Calculated properties

formula	symmetry	case	method	remark	result	expt.
LiGe2N3	Cmc21	-	DFT-r2SCAN	-	band gap's slope at 300 K (by thermal expansion) -0.13 meV/K; band gap's zero point shift (by thermal expansion) -65 meV; band gap's shift at 300 K (by thermal expansion) -82 meV	-
Sb2TeS2	R-3m	-	HSE06+SOC	-	undoped Seebeck coefficient with scattering by density of states (600 K) -762 μV/K; undoped Seebeck coefficient with scattering by density of states (900 K) -509 μV/K	-
BeSiAsP	I212121	at 300 K	DFT-r2SCAN	-	median free path (heat carriers) 700 nm; median speed (heat carriers) 3.8 km/s; median lifetime (heat carriers) 170 ps	-
Bi2Zr2O7 (bismuth zirconium oxide)	P21	-	DFT-r2SCAN	-	formation energy -2.56 eV/atom	-
LaCuSn intermetallic	P63/mmc	-	HSE06+SOC	-	undoped Seebeck coefficient (a, 300 K) -14 μV/K; undoped Seebeck coefficient (a, 600 K) -24 μV/K; undoped Seebeck coefficient (a, 900 K) -28 μV/K; undoped Seebeck coefficient (c, 300 K) 9 μV/K; undoped Seebeck coefficient (c, 600 K) 13 μV/K; undoped Seebeck coefficient (c, 900 K) 5 μV/K	-
LaY2TaO7	Cmcm	at 300 K	DFT-r2SCAN	-	lattice thermal conductivity 4.1 W/(m K); isotopically pure lattice thermal conductivity 4.1 W/(m K); lattice thermal conductivity in 100 nm grains 3.0 W/(m K); lattice thermal diffusivity 1.7 mm²/s; isochoric heat capacity 2.41 MJ/(m³ K); heat capacity weighted anharmonic linewidth percent of frequency 3.0	-
FeSiP3O11	R-3c	300 K	r²SCAN+U	-	cubic forces at classical thermal displacements percent of harmonic 13; four phonon percent of heat carrying phonons scattering 21; tunnelling percent of conductivity 17	-
InNbO4 (indium niobium oxide)	C2/m	-	DFT-r2SCAN	without LO-TO splitting	highest zone-center phonon 895 cm-1	InNbO4 (P2/c): highest zone-centre phonon = 817 cm⁻¹ (powder, Raman spectroscopy)